crystal & space group & case & theory & remark & result & lab value \\
\hline
Sb2Sr2CaCu2O8 & I4/mmm & - & MACE-MPA-0 (machine-learned potential) & doubtful: it includes the strain energy of another functional's geometry & enthalpy of formation -1.77 eV/atom & - \\
ThRu2Sn2 & I4/mmm & on the lattice of ThRu2Ge2 & AM05 & - & DOS near E$_F$ (about ±0.2 eV) 0.451 states/eV per atom & - \\
Ni$_2$GeSi & Pmc2$_1$ & biaxial ε$_∥$ = +1.2%, (001) plane & PBEsol & doubtful & strain energy 2.678 meV per atom & - \\
AlB3N3P & P3m1 & - & LDA & doubtful: it includes the strain energy of another functional's geometry & enthalpy of formation -1.04 eV/atom & - \\
Fe2SbCl & - & sheet, on the lattice of Fe2AsCl & PBEsol & - & nearest-neighbor distance averaged over all atoms 2.462 Å; z$_{max}$ − z$_{min}$ of the atomic positions 3.691 Å; average Sb-site bond length (4 nearest neighbors) 2.618 Å & - \\
K2TaNbO6 & R3m & +1.5% biaxial strain in the (0001) plane & PBE & doubtful & hole effective mass (harmonic mean over directions) 1.664 mₑ & - \\
Sr3Zr2SnO9 & P4/mmm & - & PBEsol & - & density 5.639 g/cm3; nearest-neighbor distance averaged over all atoms 2.215 Å; a 4.120 Å; c-axis lattice parameter 12.28 Å; average Zr-site bond length (6 nearest neighbors) 2.061 Å & - \\
WSSe & P$\bar{3}$m1 & -0.75% uniaxial strain parallel to [11$\bar{2}$0] & GFN1-xTB (tight binding) & without LO-TO splitting & highest optical phonon frequency at Γ 427 cm^-1 & WSSe (P3m1): highest zone-centre phonon = 422 cm⁻¹ (film, 1 layer, 10 K, Raman) \\
face-centered cubic Au & - & - & PBEsol & - & average volume per atom 17.2 A^3/atom & volume = 16.88 Å³/atom (293 K, diffraction) \\
cubic BSb & - & - & PBE0@PBE & - & calculated bandgap energy 1.82 eV & - \\
Zr$_4$CdAlC$_2$ & P$\bar{6}$m2 & - & LDA & - & DOS near E$_F$ (about ±0.2 eV) 0.598 states/eV per atom & - \\
MnO2 & P42nm & -2% biaxial strain in the (001) plane & SevenNet-l3i5 (machine-learned potential) & - & average volume per atom 9.5 A^3/atom & unstrained MnO2 (P42/mnm): volume = 9.30 Å³/atom (diffraction) \\
HfZrO$_4$ & P2$_1$/c & - & PBE & doubtful: it includes the strain energy of another functional's geometry & total-energy difference E − E_R$\bar{3}$m -45.82 meV per atom & - \\
GdPt2GeSi & P4/nmm & - & PBE+U & - & enthalpy of formation -0.98 eV/atom & - \\
GeSi$_3$ & C2/m & - & GFN1-xTB (tight binding) & - & average volume per atom 22.5 A^3/atom & - \\
Ru$_2$Cu & P4/mmm & - & PET-OMat-S (machine-learned potential) & - & elastic constant C$_{11}$ 293.7 GPa; elastic constant C$_{12}$ 10.97 GPa; elastic constant C$_{13}$ 164.4 GPa; elastic constant C$_{33}$ 369.2 GPa; elastic constant C$_{44}$ 103.6 GPa & - \\
SnCdS$_2$ & Cm & - & MACE-MPA-0+D3(BJ) (machine-learned potential) & doubtful & average volume per atom 21.8 A^3/atom & - \\
Al$_2$AsSb & R3m & +2% uniaxial strain parallel to [11$\bar{2}$0] & LDA & - & strain energy 2.726 meV per atom; uniaxial stress (tension positive) 1.758 GPa & - \\
Pb$_2$HfTiO$_6$ & Fm$\bar{3}$m & - & rSCAN & - & hole effective mass (harmonic mean over directions) 0.465 mₑ & - \\
GaAl$_2$As$_2$Sb & Imm2 & - & PBE+D3(BJ) & - & calculated minimum direct energy gap 1.082 eV & - \\
InGa2As3 & P3m1 & - & PBE0 & - & calculated minimum direct energy gap 1.036 eV & - \\
Mg$_6$TeSO$_{12}$ & R$\bar{3}$ & - & SevenNet-l3i5 (machine-learned potential) & without LO-TO splitting & highest optical phonon frequency at Γ 787 cm^-1 & - \\
Sr$_2$ZrSnO$_6$ & I4/m & - & MACE-MPA-0+D3(BJ) (machine-learned potential) & - & enthalpy of formation -3.01 eV/atom & - \\
Cs$_2$GeCl$_6$ & Fm$\bar{3}$m & biaxial ε$_∥$ = -2.25%, (001) plane & PBEsol & - & density 3.530 g/cm3; nearest-neighbor distance averaged over all atoms 2.583 Å; shortest Cs–X distance (X in the first shell) 3.539 Å; maximum distance from Cs to its first-shell neighbors 3.612 Å; strain perpendicular to the (001) plane 2.108 % & unstrained Cs2GeCl6 ((NH4)2PtCl6 type, Fm-3m): density = 3.45 g/cm³ (single crystal) \\
IrCo$_2$NiAl$_4$ & Pmmm & biaxial ε$_∥$ = -2.25%, (001) plane & MACE-MPA-0 (machine-learned potential) & - & strain energy 9.912 meV per atom; average in-plane stress (σ$_{xx}$ + σ$_{yy}$)/2 (tensile > 0) -5.563 GPa & - \\
Co$_4$Pt$_3$Pd & Pmmm & under 8 GPa & PBEsol & - & maximum distance from Co to its first-shell neighbors 2.631 Å; volume change -3.034 % & - \\
Sr2CuAsO6 & Fm-3m & - & SCAN & - & DOS near E$_F$ (about ±0.2 eV) 0.461 states/eV per atom & - \\
Al$_2$S$_3$ & Cc & biaxial ε$_∥$ = -1.5%, (001) plane & MACE-MPA-0+D3(BJ) (machine-learned potential) & - & average volume per atom 20.7 A^3/atom & - \\
WMoSe$_6$ & P4/mmm & - & LDA & doubtful & DOS near E$_F$ (about ±0.2 eV) 0.679 states/eV per atom & - \\
AgInB$_4$C$_4$ & P2/m & - & PET-MAD-S 1.6 (machine-learned potential) & - & isotropic shear modulus μ (Hill approximation) 58.88 GPa; Hill-averaged Young's modulus 154.8 GPa & - \\
Y$_2$In$_3$Al$_2$N$_7$ & R3m & - & PET-OMAD-S+D3(BJ) (machine-learned potential) & - & average volume per atom 11.6 A^3/atom & - \\
Sc3InN4 & R-3m & - & LDA (VWN) & - & m$_e$* 0.42 mₑ & - \\